monoclinic Sr₂SnVO₆ (P2₁/c) / r2SCAN+U / volume per atom: 12.4 Å³/atom
monoclinic K₂Hg₃Ta₂S₈ (C2) / r2SCAN+rVV10 / volume per atom: 26.7 Å³/atom
orthorhombic Sc₂MoRu₃ (Cmmm) / r²SCAN / volume per atom: 15.7 Å³/atom
SrPdAgGe2 (I-4m2) / r²SCAN / volume per atom: 20.6 Å³/atom
Zr5GaSn2 (I4/mcm) / r²SCAN / volume per atom: 21.6 Å³/atom
rhombohedral KCd₂IO₆ (R3) / r²SCAN / volume per atom: 14.4 Å³/atom
tetragonal La₂Au₄GaSn₃ (P4̄m2) / r²SCAN / volume per atom: 23.5 Å³/atom
tetragonal YAu₄Al₈Si (I4/mmm) / r²SCAN / volume per atom: 18.3 Å³/atom
monoclinic Pd₄P (Pm) / r²SCAN / volume per atom: 14.8 Å³/atom
cubic LaYPtAg (F4̄3m) / r²SCAN / volume per atom: 24.1 Å³/atom
tetragonal ScAu₂Zn (P4/mmm) / r²SCAN / volume per atom: 17.4 Å³/atom
hexagonal Ba₂Be₂O(BO₃)₂ (P6̄c2) / r²SCAN / volume per atom: 12.4 Å³/atom
monoclinic Ca₂NiPaO₆ (C2/m) / r2SCAN+U / volume per atom: 12.9 Å³/atom
monoclinic MgWO₄ (C2/c) / r²SCAN / volume per atom: 11.4 Å³/atom; vs expt.: MgWO4 (P2/c): volume = 10.98 Å³/atom (diffraction)
tetragonal NaLiGa₂Cl₈ (I4̄m2) / r2SCAN+rVV10 / volume per atom: 25.3 Å³/atom
orthorhombic BiBr₂F (Immm) / r2SCAN+rVV10 / volume per atom: 29.5 Å³/atom